## CuCrO2 (R-3m)
MS2 results
B_0: 171 GPa
observed: bulk modulus = 156 GPa (3-layer polytype, powder, synchrotron XRD in diamond anvil cell)

## Tl3AsSe3 (R3m)
LAK results
B_0: 17 GPa

## auricupride (Cu3Au)
DFT-r2SCAN results
B_0: 161 GPa
observed: bulk modulus = 152 GPa

## MgIn2S4 (Imma)
revPBE results
B_0: 61 GPa

## delafossite AgGaO2 (R-3m)
revPBE+D3 results
B_0: 144 GPa
observed: bulk modulus = 169 GPa (3-layer polytype, powder, synchrotron XRD to 9.7 GPa)

## AlB2-type TaB2
r2SCAN+D4 results
B_0: 322 GPa
observed: bulk modulus = 336.3 GPa (AlB2-type hexagonal, powder, equation of state from high-pressure X-ray diffraction)

## Fe3P (I-4)
r2SCAN+D4 results
B_0: 179 GPa
observed: bulk modulus = 159 GPa (tetragonal schreibersite, powder, 300 K, synchrotron X-ray diffraction in diamond anvil cell)

## cubic Mg2Sn
OFR2 results
B_0: 54 GPa
observed: bulk modulus = 41.3 GPa (Voigt average from measured stiffnesses)